{"formula": "tetragonal Ba2TiSnO6", "sg": "No. 123", "case": "+1.6% biaxial strain in the (001) plane", "xc": "PET-MAD-S 1.6+D3(BJ) (machine-learned potential)", "V/N [A^3/atom]": 13.6}
{"formula": "tetragonal SrPd2Ge2", "sg": "No. 139", "xc": "PET-OMAD-S (machine-learned potential)", "V/N [A^3/atom]": 19.4}
{"formula": "orthorhombic ZrSi2", "sg": "No. 70", "case": "-3% biaxial strain in the (001) plane", "xc": "PET-OMAD-S (machine-learned potential)", "V/N [A^3/atom]": 15.5, "lab value": "unstrained ZrSi2 (Cmcm): volume 16.79 Å³/atom (diffraction)"}
{"formula": "tetragonal NiAg3", "sg": "No. 123", "xc": "DFT-PBEsol", "V/N [A^3/atom]": 15.0}
{"formula": "monoclinic Nb2TiWO8", "sg": "No. 8", "case": "at 3 GPa", "xc": "DFT-PBEsol", "V/N [A^3/atom]": 12.2}
{"formula": "orthorhombic GaP", "sg": "No. 42", "xc": "rev-vdW-DF2", "V/N [A^3/atom]": 23.9, "lab value": "GaP (F-43m): volume 20.24 Å³/atom (diffraction)"}
{"formula": "tetragonal BaIrAgIn2", "sg": "No. 107", "case": "+0.5% uniaxial strain along [110]", "xc": "DFT-PBEsol", "V/N [A^3/atom]": 24.5}
{"formula": "hexagonal ZnPb3", "sg": "No. 194", "xc": "SevenNet-l3i5 (machine-learned potential)", "V/N [A^3/atom]": 28.7}
{"formula": "SnSi2O6", "sg": "C2", "case": "+3% uniaxial strain along [100]", "xc": "rigid-ion Morse (force field)", "V/N [A^3/atom]": 15.1}
{"formula": "matlockite-type BaFI", "sg": "P4/nmm", "xc": "DFT-PBE", "V/N [A^3/atom]": 30.1, "lab value": "volume 28.74 Å³/atom (diffraction)"}
{"formula": "orthorhombic TiSiO4", "sg": "No. 65", "case": "-1.5% biaxial strain in the (001) plane", "xc": "vdW-DF-cx", "V/N [A^3/atom]": 9.0}
{"formula": "LaIrP", "sg": "I41md", "case": "-2.25% biaxial strain in the (110) plane", "xc": "PET-OMAD-S (machine-learned potential)", "V/N [A^3/atom]": 20.0}